Compound; Symmetry; Functional; Remark; Formation energy from the elements [eV atom⁻¹]; measured
orthorhombic trizirconium tetranitride; -; DFT (LDA); doubtful: it includes the strain energy of another functional's geometry; -1.93; -
Ag2BiGaSe4; I-4; r²SCAN+D3(BJ); doubtful: it includes the strain energy of another functional's geometry; -0.32; -
Al7P3AsSb3; R3m; DFT-PBEsol; -; -0.29; -
Mg2ZrTi; P4mm; DFT-PBEsol; -; 0.02; -
LaAgZn2Al; Imm2; DFT-HSE06; doubtful: it includes the strain energy of another functional's geometry; -0.35; -
BaCaLa2Au; P4/mmm; mBEEF; -; -0.29; -
Sb4Se3; R-3m; PBEsol+D3(BJ); doubtful: it includes the strain energy of another functional's geometry; -0.15; -
Ga3BNAs3; Pmm2; DFT-r2SCAN; -; -0.15; -
Mg2Zn3CdSe4Te2; P1; DFT (LDA); doubtful: it includes the strain energy of another functional's geometry; -0.70; -
Zr2Ga; I4/mcm; DFT-HSE06; -; -0.52; formation enthalpy -160 kJ/mol (give or take 0.022, by direct synthesis calorimetry)
Mg2PtSi; P63/mmc; DFT-r2SCAN; -; -0.66; -
B2NAs; I-42d; DFT (LDA); doubtful: it includes the strain energy of another functional's geometry; -0.45; -